Calculated properties

## MoP [P-6m2], (11-20) surface, 4.8 Å film
rev-vdW-DF2 results
remark: doubtful: it includes the strain energy of another functional's geometry
surface formation energy: 2.58 J/m2

## NbSi3C4 [P3m1, no. 156], nitrogen-for-carbon substitution (NC) (site 4 of 4), 25% N
DFT (PBEsol) results
density of electronic states g(E) within roughly 0.4 eV on either side of the Fermi level: 0.218 states/eV per atom

## zinc-blende InP
DFT (PBE) results
V/N: 26.4 A^3/atom
measured: volume = 25.27 Å³/atom (diffraction)

## V2ScN2Br(11-20) [P-6m2, no. 187], 6.2 Å film
DFT (PBE) results
mean NN distance: 2.045 Å
distance between the top and bottom atomic planes of the slab: 6.636 Å
shortest interatomic distance: 1.795 Å

## NbTaK2O6 [Fm-3m, no. 225], calcium-for-potassium substitution (CaK), 1 in 8
DFT (PBEsol) results
remark: doubtful: the cell's symmetry or starting geometry may have kept it from a lower structure
ΔE_sub: -2.09 eV

## InGaTe2 [Pm], sheet, 2 layers
HSE06 hybrid DFT results
VBM depth below vacuum: 5.27 eV

## NbVO4 [P2_1/c, no. 14], neutral vacant oxygen site (Va_O) (next to 1 Nb and 2 V), 36-atom cell, from the pure elements
r2SCAN meta-GGA results
remark: doubtful: it includes the strain energy of another functional's geometry
energy of formation: 5.35 eV

## NbTaAsP(010) [Imm2, no. 44], 3.4 Å film
DFT (PBEsol) results
VBM depth below vacuum: 4.92 eV

## AlGaP2 [Pmc2_1, no. 26]
revPBE+D3(BJ) results
remark: doubtful: it includes the strain energy of another functional's geometry
formation enthalpy: -0.47 eV/atom

## AlIn4As3PSb [P1, no. 1]
PBEsol+D3 results
effective mass of electrons: 0.03 m0

## D1a Ni4Mo(110), 4.1 Å film
DFT (PBE) results
surface formation energy: 2.50 J/m2

## ZrHfS2Te2 [Pm, no. 6], arsenic-for-sulfur substitution (AsS) (site 2 of 4), 25% As
r2SCAN+D3(BJ) results
density of electronic states g(E) within roughly 0.4 eV on either side of the Fermi level: 0.254 states/eV per atom

## CaH2O2, 2D slab
DFT (PBE) results
E_vac − E_CBM: 1.22 eV

## GaInNAs [Pm, no. 6]
DFT (PBE) results
formation enthalpy: 0.00 eV/atom

## AlCu [P4/mmm], (110) surface, 11.8 Å film
DFT (PBE) results
E_vac − EF: 4.46 eV

## SiGe(100) [Ama2, no. 40], 9.8 Å film, hydrogen-capped
PET-MAD-S 1.6 (machine-learned potential) results
surface formation energy with respect to the bulk and H2 molecules: 0.324 J/m2

## Co [Fm-3m], (111) surface, 18.3 Å film
DFT-LDA results
remark: doubtful: it includes the strain energy of another functional's geometry
surface formation energy: 2.64 J/m2
measured: Co (Fm-3m): mean surface energy = 2.282 J/m² (high temperature, near melting point)

## In3ScN4 [Pm, no. 6], carbon-for-nitrogen substitution (CN) (site 3 of 4), 6.25% C
r2SCAN meta-GGA results
a: 5.689 Å
cell length b: 3.522 Å
unit-cell edge length c: 6.169 Å
average nearest-neighbor distance at the 4-coordinate dopant site: 2.198 Å
per-atom volume change ΔV/V0: 0.679 %

## CoP2(001) [P2_1/c, no. 14], 10.2 Å film
DFT (PBEsol) results
E_vac − EF: 5.00 eV

## Sb2Se2Te [R-3m, no. 166], 2D slab, 1 layer
PBE+D3 results
effective mass of electrons: 0.10 m0

## Hg4Te3Se [P-43m, no. 215]
PET-MAD-S 1.6+D3(BJ) (machine-learned potential) results
bulk modulus B: 42 GPa

## B2 FeCo(110) [Pm-3m, no. 221], 7.9 Å film
DFT (PBE) results
density of electronic states g(E) within roughly 0.2 eV on either side of the Fermi level: 0.669 states/eV per atom
near-EF spin polarization: -58.58 %
maximum local spin moment: 2.840 Bohr magnetons

## Fe2MoB4(001) [Immm, no. 71], 18.9 Å film
DFT (PBE) results
E_vac − EF: 4.45 eV

## B2 AlNi, tin-for-aluminum substitution (SnAl), 1 in 16
DFT (PBE) results
remark: doubtful: it includes the strain energy of another functional's geometry
ΔE_sub: 1.56 eV